DFT results

## CsHg2Br5 (P21/m)
r²SCAN+rVV10 results
bulk modulus B0: 16 GPa

## Rb2CuPdCl5 (P4/mmm)
DFT (r2SCAN) results
bulk modulus B0: 30 GPa

## ScCuZnP2 (P-3m1)
DFT (r2SCAN) results
bulk modulus B0: 101 GPa

## FeH₂Ti (Cmmm)
DFT (r2SCAN) results
bulk modulus B0: 162 GPa

## sodium orthothiostannate (P-42₁c)
DFT-PBE results
bulk modulus B0: 21 GPa

## B₆CeCoFe (Imm2)
DFT (r2SCAN) results
bulk modulus B0: 231 GPa

## AsLi₂LuS (P3m1)
DFT (r2SCAN) results
bulk modulus B0: 56 GPa

## CdPd₆Zn (P4/mmm)
DFT (r2SCAN) results
bulk modulus B0: 160 GPa

## BaCuP₂Zn (I-4m2)
DFT (r2SCAN) results
bulk modulus B0: 66 GPa

## MgS₂Yb (P4/mmm)
DFT (r2SCAN) results
bulk modulus B0: 70 GPa

## GdN₂Y (R-3m)
DFT (r2SCAN) results
bulk modulus B0: 165 GPa

## Ba₂KO₁₀Ta₃ (Amm2)
r²SCAN+rVV10 results
bulk modulus B0: 97 GPa

## B₂OsW₂ (Immm)
DFT (r2SCAN) results
bulk modulus B0: 356 GPa

## SnTi₂ (P6₃/mmc)
DFT-PBE results
bulk modulus B0: 114 GPa

## ScAuGa (Pnma)
DFT (r2SCAN) results
bulk modulus B0: 115 GPa

## C₆Sb₂Se₅Sr₂ (R-3m)
r²SCAN+rVV10 results
bulk modulus B0: 58 GPa

## AlBO3 (C2/c)
DFT-PBE results
bulk modulus B0: 238 GPa
experiment: AlBO3 (R-3c): bulk modulus = 207.2 GPa (synchrotron powder XRD in a diamond anvil cell at room temperature)

## C₄Mo₃Re₂ (R3m)
DFT (r2SCAN) results
bulk modulus B0: 377 GPa

## H₅Na₂Rb₃ (Immm)
DFT (r2SCAN) results
bulk modulus B0: 16 GPa

## molybdenum monoboride (P-6m2)
DFT-PBE results
bulk modulus B0: 260 GPa
experiment: MoB (I41/amd): bulk modulus = 311 GPa (powder, angle-dispersive X-ray diffraction in a diamond anvil cell)

## titanium monoboride (R-3m)
DFT (r2SCAN) results
bulk modulus B0: 177 GPa

## Ni2Be3Al (P6/mmm)
DFT (r2SCAN) results
bulk modulus B0: 159 GPa

## Ge3O4F4 (P21/c)
r²SCAN+rVV10 results
bulk modulus B0: 81 GPa

## Br₄INbXe (P-1), no spin
r²SCAN+rVV10 results
bulk modulus B0: 8 GPa